[PET-MAD-S 1.6 (machine-learned potential)] Nb₂Sn₃Ge (Fdd2), +1.2% uniaxial strain along [001]: volume = 21.4 A^3/atom
[SevenNet-0+D3(BJ) (machine-learned potential)] yttrium oxide bromide (P4/nmm): volume = 19.9 A^3/atom
[r2SCAN+rVV10] Ag₈Ga (I4/mmm): volume = 16.8 A^3/atom
[rev-vdW-DF2] Sn₂Ta₂SSe₇ (P3m1), +1.6% biaxial strain in the (0001) plane: volume = 24.3 A^3/atom
[DFT (PBEsol)] Rh₇Cd (Fm-3m): volume = 14.0 A^3/atom
[DFT (PBEsol)] Pd₇AgCuSn₃ (Imm2): volume = 15.7 A^3/atom
[HSE06+D3] C₅H₃I₂N (Fmm2), +0.75% uniaxial strain along [100]: volume = 17.2 A^3/atom; vs experimental value: unstrained C5H3I2N (Fmm2): volume 16.30 Å³/atom (148 K, diffraction)
[EAM (force field)] Fe2Pt3Ni2 (C2/m): volume = 12.3 A^3/atom
[SevenNet-l3i5+D3(BJ) (machine-learned potential)] Sb8S9 (R-3m), -1.6% uniaxial strain along [1-100]: volume = 23.9 A^3/atom
[DFT (PBEsol)] Mn₅NiCo₆ (Cmmm): volume = 10.9 A^3/atom
[DFT (PBEsol)] TaV₃Au₈ (Immm) (remark: doubtful): volume = 16.2 A^3/atom
[DFT (PBEsol)] MgZnO2 (Cm): volume = 11.9 A^3/atom
[PBEsol+D3] C₇H₁₃Cl₂N (P2₁2₁2₁), at 2 GPa: volume = 7.9 A^3/atom; vs experimental value: C7H13Cl2N (P212121) at ambient pressure: volume 9.96 Å³/atom (293 K, diffraction)
[SevenNet-l3i5 (machine-learned potential)] MgWMn₂B₄ (Pmmm): volume = 9.7 A^3/atom
[PET-OMat-S (machine-learned potential)] TaCoSi (Cmcm): volume = 13.3 A^3/atom
[MACE-MPA-0 (machine-learned potential)] Ti₃MoRu₃Co (P4mm): volume = 14.3 A^3/atom
[PET-OMat-S+D3(BJ) (machine-learned potential)] Mg₃S₂Se (P-4m2): volume = 23.4 A^3/atom
[rev-vdW-DF2] tin monophosphide (P-3m1): volume = 25.3 A^3/atom
[SevenNet-0 (machine-learned potential)] Ir₃Cd₇ (Im-3m): volume = 21.2 A^3/atom
[PET-OMat-S (machine-learned potential)] tetragonal yttrium dicarbide: volume = 14.0 A^3/atom; vs experimental value: volume 13.95 Å³/atom (diffraction)
[HSE06 hybrid DFT] TiGa₇ (Fm-3m), +0.5% biaxial strain in the (001) plane: volume = 16.9 A^3/atom
[PET-OMat-S (machine-learned potential)] CaLaAuSSe₂ (Cmcm): volume = 25.1 A^3/atom
[SevenNet-l3i5 (machine-learned potential)] Cu₂Ni₃Sn₂ (C2/m), at 3 GPa: volume = 15.6 A^3/atom
[r2SCAN meta-GGA] La₅Cu₄Al (P4/mmm): volume = 24.9 A^3/atom